At the r2SCAN+rVV10 level, CsPbF3 (#160) shows a volume per atom of 21.8 Å3/atom. Measurements on CsPbF3 (Pm-3m) find a volume of 22.12 Å³/atom (diffraction). At the r2SCAN level, Ti4Cu2C2N (P-3m1) shows a volume per atom of 11.5 Å3/atom. At the r2SCAN+rVV10 level, SrAs2 (#139) shows a volume per atom of 26.5 Å3/atom. According to PBE, ThHfSn (I4/mmm) has a volume per atom of 27.3 Å3/atom. According to r2SCAN+rVV10, KAg2P (#129) has a volume per atom of 25.2 Å3/atom. According to r2SCAN, ScAu4 (I4/m) has a volume per atom of 17.7 Å3/atom. According to r2SCAN+rVV10, YSbTe4 (#129) has a volume per atom of 29.8 Å3/atom. According to r2SCAN, In3NbO6 (#149) has a volume per atom of 17.3 Å3/atom. At the r2SCAN level, PrMg2P2 (#164) shows a volume per atom of 21.8 Å3/atom. At the r2SCAN level, AcAgBi2 (#139) shows a volume per atom of 30.6 Å3/atom. According to vdW-DF-cx, NbTcO6 (#146) has a volume per atom of 13.1 Å3/atom. At the r2SCAN level, HfZnAl2 (#152) shows a volume per atom of 16.4 Å3/atom. According to r2SCAN, Au2TlBi (#38) has a volume per atom of 24.1 Å3/atom. According to r2SCAN, Pb2WO5 (#9) has a volume per atom of 15.2 Å3/atom. According to r2SCAN+rVV10, half-Heusler PrPdBi has a volume per atom of 26.5 Å3/atom. According to r2SCAN, BaTeO3 (#2) has a volume per atom of 19.0 Å3/atom. Measurements on BaTeO3 (P21/m) find a volume of 18.76 Å³/atom (diffraction). At the r2SCAN level, BaSb2Xe5F22 (#69) shows a volume per atom of 19.3 Å3/atom. At the r2SCAN level, BaPd2As4 (#139) shows a volume per atom of 23.7 Å3/atom. According to r2SCAN, Ba3SrB8S16 (P422) has a volume per atom of 21.1 Å3/atom. At the r2SCAN level, CaNiAl9 (P63/mmc) shows a volume per atom of 17.6 Å3/atom. In the lab, it shows a volume of 18.07 Å³/atom (diffraction). According to r2SCAN+rVV10, Be (R-3m) has a volume per atom of 7.9 Å3/atom. In the lab, Be (P63/mmc) shows a volume of 8.11 Å³/atom (diffraction). At the r2SCAN level, TaNb4Te4 (#87) shows a volume per atom of 23.8 Å3/atom. At the r2SCAN level, NaNO3 (#9) shows a volume per atom of 12.6 Å3/atom. In the lab, NaNO3 (R-3c) shows a volume of 12.28 Å³/atom (diffraction). According to r2SCAN+rVV10, Bi3TeS2 (P-3m1) has a volume per atom of 30.1 Å3/atom. According to r2SCAN+rVV10, KCu4As2 (#166) has a volume per atom of 17.5 Å3/atom. At the r2SCAN+rVV10 level, LaZrN2 (Fd-3m) shows a volume per atom of 14.6 Å3/atom. According to HSE06, MgPo (#186) has a volume per atom of 36.9 Å3/atom. According to r2SCAN, Mg5HgGa3Al (#160) has a volume per atom of 19.1 Å3/atom. At the PBEsol level, KMoO3 (#221) shows a volume per atom of 11.9 Å3/atom. At the r2SCAN level, B2 NiBe shows a volume per atom of 8.7 Å3/atom. According to r2SCAN+rVV10, Na2O2 (#189) has a volume per atom of 12.0 Å3/atom. Experiment gives it a volume of 12.48 Å³/atom (diffraction). At the r2SCAN+rVV10 level, CaIn2Te (#123) shows a volume per atom of 29.8 Å3/atom.